1. ordered MoS0.5Se1.5 [P-6m2, No. 187], -1% isotropic strain within the (0001) plane: PBE+D3(BJ) computed smallest direct gap 1.039 eV
2. InAlS3 [P63/mmc], -1% uniaxial strain along [11-20]: HSE06@PBE computed smallest direct gap 2.232 eV
3. bixbyite yttrium(III) oxide: HSE06 hybrid DFT computed smallest direct gap 5.776 eV [lab value: band gap = 5.6 eV (cubic)]
4. barium calcium titanium oxide (BaCaTi2O6) [Fm-3m, No. 225], in the unit cell of BaSrTi2O6: B3LYP computed smallest direct gap 3.621 eV
5. TiO2 (titania) [P4_2/nmc, No. 137], under 2 GPa: HSE06 hybrid DFT computed smallest direct gap 3.954 eV [lab value: TiO2 (anatase, I41/amd) at ambient pressure: smallest direct gap = 3.5 eV]
6. gallium aluminum phosphide (GaAl2P3) [P3m1, No. 156]: GGA-PBEsol computed smallest direct gap 2.022 eV
7. Ru4GeSi3 [R3], -2.4% uniaxial strain along [0001]: GGA-PBE computed smallest direct gap 0.276 eV
8. antifluorite Rb2Se [Fm-3m], +1.6% biaxial strain in the (110) plane: PBEsol+D3(BJ) computed smallest direct gap 1.915 eV
9. InGaAl4P6 [C222], +1.5% uniaxial strain along [010]: HSE06@PBE computed smallest direct gap 2.228 eV
10. ordered GaP0.25As0.75 [Pc, No. 7], +1% isotropic strain within the (010) plane: PBE0 computed smallest direct gap 2.234 eV [lab value: GaP0.25As0.75 (alloy, F-43m): band gap = 1.72 eV (film, photoluminescence)]
11. potassium silver chloride (K2AgCl3) [P-3m1, No. 164]: WC computed smallest direct gap 2.722 eV
12. WMoTe4, sheet: HSE03 computed smallest direct gap 1.511 eV
13. Li12MoN8Te [P-4m2, No. 115]: r2SCAN meta-GGA computed smallest direct gap 3.097 eV
14. LiScS2 [R-3m]: GGA-PBEsol computed smallest direct gap 2.371 eV
15. sodium zinc selenide (Na2ZnSe2) [Ibam, No. 72]: PBE0@PBE computed smallest direct gap 3.537 eV [lab value: band gap = 2.9 eV (powder, diffuse reflectance)]
16. aluminum sulfide (Al6S7) [P2_1/m, No. 11]: GGA-PBE (remark: doubtful: the gap is so narrow that the bands may be crossed or inverted) computed smallest direct gap 0.118 eV
17. ordered Mg0.5Zn0.5O [P3m1, No. 156], +1.5% isotropic strain within the (0001) plane: r2SCAN meta-GGA computed smallest direct gap 2.226 eV [lab value: Mg0.5Zn0.5O (alloy, P63mc): band gap = 4.5 eV (film)]
18. GeC [P3m1]: DFT-LDA computed smallest direct gap 3.105 eV
19. SnSSe, sheet: GGA-PBEsol computed smallest direct gap 1.359 eV
20. anatase-type stannic oxide [I4_1/amd, No. 141]: SCAN computed smallest direct gap 2.656 eV [lab value: SnO2 (P42/mnm): band gap = 3.6 eV (n-type)]
21. Ca2PCl [P3m1]: GW (G0W0@PBEsol) computed smallest direct gap 2.910 eV
22. Li2Be2SiS [P4mm]: HSE06@PBE computed smallest direct gap 1.572 eV
23. GeSb2Te4 (GST124), sheet: vdW-DF computed smallest direct gap 0.963 eV
24. trigonal tellurium, uniaxial strain ε = +1.2% along [0001]: r2SCAN+rVV10 computed smallest direct gap 0.227 eV [lab value: unstrained Te (P3221): band gap = 0.33 eV]
25. ordered Hf0.75Zr0.25O2 [P1, No. 1], strained +4.5% in shear between [010] and [001]: HSE06@PBE computed smallest direct gap 5.904 eV
26. GeHfO8Zr2 [I-4, No. 82], +0.5% isotropic strain within the (001) plane: HSE06@PBE computed smallest direct gap 6.293 eV
27. hafnium tin oxide (HfSnO4) [P4/mmm, No. 123], under 8 GPa: GW (G0W0@LDA) computed smallest direct gap 2.500 eV
28. ordered Sn0.75Ge0.25O [C2/m, No. 12]: rev-vdW-DF2 computed smallest direct gap 0.562 eV
29. ordered Ge0.5Si0.5O2 [Cmmm, No. 65], uniaxial strain ε = -1% along [100]: revPBE+D3(BJ) computed smallest direct gap 2.818 eV
30. BIn2N4Sc [Cm, No. 8], in the unit cell of Ga2ScBN4: HSEsol computed smallest direct gap 2.042 eV
31. layered lithium niobite, +1% isotropic strain within the (0001) plane: RPBE computed smallest direct gap 1.594 eV
32. In4SSe2Te [P3m1, No. 156]: PBE0@PBE computed smallest direct gap 1.574 eV